First-principles data

* chalcopyrite CuGaSe2 (110) surface (I-42d), film 4.0 angstroms in thickness: PBEsol+D3 electron affinity 3.53 eV [observed: CuGaSe2 (I-42d): electron affinity 4 eV]
* Ca4Rh3H12 (Im-3m), O substituting for H (1-fold site), 1 in 24: rMS-RPBEl density of states within about 0.4 eV of the Fermi level 0.095 states/eV per atom
* HgZn3STe3 (P3m1), neutral Hg-on-S antisite, 32-atom cell: PBEsol calculated gap between filled and empty levels 0.000 eV
* La4Y4Sc (101) surface (I4/mmm), film 9.1 angstroms in thickness: PBEsol work function 3.04 eV
* WMo2Ru3 (P-6m2): r2SCAN+SOC density of states within about 0.4 eV of the Fermi level 0.861 states/eV per atom
* Pd8AuIn2 (C2/m): vdW-DF-cx (remark: doubtful: it includes the strain energy of another functional's geometry) formation energy -0.30 eV per atom
* Ti2W3N5 (P-6m2), B substituting for N (site 2 of 3), 1 in 20: PBEsol density of states within about 0.4 eV of the Fermi level 0.292 states/eV per atom
* W2MoVTe8 (P3m1), bismuth dopant on a tellurium site (site 3 of 8), on 1 of 24 sublattice sites: PBEsol net spin moment of the cell 3.947 μB, largest spin moment on one atom 1.555 μB
* Sr2Pd (I4/mcm): PET-MAD-S 1.6 (machine-learned potential) (remark: without LO-TO splitting) highest zone-center phonon frequency 137 cm⁻¹
* TaMo2Se3S3 (Cm): OFR2 density of states within about 0.4 eV of the Fermi level 0.333 states/eV per atom
* Ge7SSe5Te (Cm), neutral antisite germanium on the selenium sublattice (site 3 of 5), pure-element reservoirs, 42-atom supercell: MACE-MPA-0 (machine-learned potential) formation energy 1.20 eV
* HfIrCoAl (110) surface (F-43m), film 4.3 angstroms in thickness: HISS (remark: doubtful) work function 3.98 eV
* Fe2Pd6Au (Fmmm), neutral antisite palladium on the iron sublattice, pure-element reservoirs, 27-atom supercell: PET-OMat-S (machine-learned potential) formation energy 0.05 eV
* AgSn2 (I4/mmm), neutral antisite tin on the silver sublattice, supercell of 27 atoms: r²SCAN density of states within about 0.4 eV of the Fermi level 0.389 states/eV per atom
* YZrIr (P31m): r²SCAN lattice constant a 7.042 Å, lattice constant c 4.652 Å
* K2CN2 (C2/m): HSE06 formation energy -0.47 eV per atom
* Ag2Al3 (10-11) surface (R-3m), film 7.6 angstroms in thickness: PBEsol calculated band gap 0.00 eV
* CaAg2S2 (11-20) surface (P-3m1), film 8.3 angstroms in thickness: TM (remark: doubtful: it includes the strain energy of another functional's geometry) surface energy 0.76 J/m²
* WMo2Al8 (C2/m), gallium dopant on an aluminum site (next to 8 Al, 3 Mo and 1 W), on 1 of 24 sublattice sites: r²SCAN density of states within about 0.4 eV of the Fermi level 0.172 states/eV per atom
* BaCa (P4/nmm), (100) surface, 14.0 Å film: r2SCAN+SOC density of states within about 0.2 eV of the Fermi level 1.274 states/eV per atom
* Mo3VSe8 (P-6m2), chromium dopant on a molybdenum site (site 2 of 2), on 1 of 9 sublattice sites: r2SCAN+rVV10 (remark: doubtful) substitution energy 0.99 eV
* ordered Sc0.25In0.5Al0.25N (11-20) surface (R3m), film 4.7 angstroms in thickness: WC (remark: doubtful: it includes the strain energy of another functional's geometry) surface energy 2.32 J/m²
* Mo2Ru3Ni (P-6m2), (11-20) surface, 5.4 Å film: r²SCAN (remark: doubtful) work function 4.22 eV
* La2Ni2GeSi (P4mm): r²SCAN lattice constant a 4.209 Å, lattice constant c 6.966 Å
* Sr2Pt4Ga3Sb (P-4m2): PBEsol density of states within about 0.4 eV of the Fermi level 0.425 states/eV per atom
* Sc6RuGa2 (P-62m): r²SCAN lattice constant a 7.616 Å, lattice constant c 3.716 Å, density 4.539 g/cm³, mean distance to the nearest neighbour 2.820 Å, shortest distance between two atoms 2.659 Å
* BaO8Cl2 (Fddd): r²SCAN lattice constant a 7.280 Å, lattice constant b 11.70 Å, lattice constant c 14.40 Å [observed: a = 7.286, b = 11.688, c = 14.304 Å (298 K, diffraction, on the paper's own axes)]
* PtPd12In3 (P4/mmm), neutral vacant indium site (site 2 of 2), supercell of 32 atoms: r2SCAN+D3(BJ)-ATM+SOC density of states within about 0.4 eV of the Fermi level 0.980 states/eV per atom
* GaAl5Sb6 (R3), neutral Ga-on-Al antisite (site 2 of 3), 48-atom cell, from the pure elements: HSE06 formation energy 0.10 eV
* ordered In0.5Al0.5P0.5As0.5 (010) surface (Cm), film 10.2 angstroms in thickness: PBEsol surface energy 0.72 J/m²
* NpAs2 (P4/nmm): HSE06 net magnetic moment 1.02 μB per atom
* KNdW2O8 (C2/m): PBEsol calculated widest gap near the Fermi level 1.623 eV